Computed values

TiCoSi (P-62m, #189), sheared by +0.75% between the [11-20] and [0001] axes / r²SCAN / D(E) averaged from about 0.2 eV below to about 0.2 eV above EF 0.656 states/eV per atom / strain energy 0.316 meV atom⁻¹ / shear stress 1.046 GPa
MnFe6Co (P4/mmm, #123), +0.75% [001] uniaxial strain / MEAM (force field) / strain energy 0.272 meV atom⁻¹ / axial stress under uniaxial loading (tensile positive) 0.971 GPa
CrZn3Se4 (P-43m, #215), FM state / GGA-PBEsol / cell parameter a 5.629 angstrom / calculated density 5.252 g/cm3 / mean nearest-neighbor separation 2.477 angstrom
Ba2CoCuN (P4/mmm, #123) / HSE / D(E) averaged from about 0.2 eV below to about 0.2 eV above EF 0.316 states/eV per atom
TaW2Cu (Fm-3m) / r²SCAN / volume 15.5 A^3/atom
C6H6N4O2 (P-1, #2), biaxially strained by +2% in the (100) plane, cell otherwise fixed / r2SCAN+D3(BJ) / calculated energy gap 2.69 eV
In2Au4SbP (I4/mmm) / GGA-PBEsol (remark: without LO-TO splitting) / maximum zone-center phonon frequency (no LO-TO splitting) 214 cm-1
Mn2Ru3Zn (P-3m1, #164) / BEEF-vdW / E_f -0.01 eV per atom
CrSn2O6 (P4_2/mnm, #136) / GGA-PBEsol / volume 11.2 A^3/atom
Hf4TeSe3 (C2, #5) / r²SCAN / shortest Se–neighbor distance in the first coordination shell 2.702 angstrom / longest Se–X distance (X = first-shell neighbor) 2.777 angstrom
hexagonal cesium trichlorovanadate(II) (P6_3/mmc, #194) / SCAN / net spin moment 0.60 μ_B/atom
manganese(II) selenide (MnSe) (P-3m1, #164), (0001) plane strained biaxially by -2% / rev-vdW-DF2 / volume 21.9 A^3/atom; vs measured: unstrained MnSe (P63mc): volume = 24.70 Å³/atom (diffraction)
Cd5HgS3TeSe2 (Cm, #8), biaxially strained by -2.4% in the (001) plane, cell otherwise fixed / GGA-PBEsol (remark: doubtful: two programs disagree under PBEsol) / strain energy 13.23 meV atom⁻¹
Ge6SnSi3C6 (Pm), +2% biaxial strain in the (001) plane / r2SCAN0 / calculated Eg (direct) 1.499 eV
InGaB5Sb7 (R3m, #160) / GGA-PBEsol / D(E) averaged from about 0.4 eV below to about 0.4 eV above EF 0.213 states/eV per atom
PS2 (C2, #5) / HSE06+D3 / volume 24.2 A^3/atom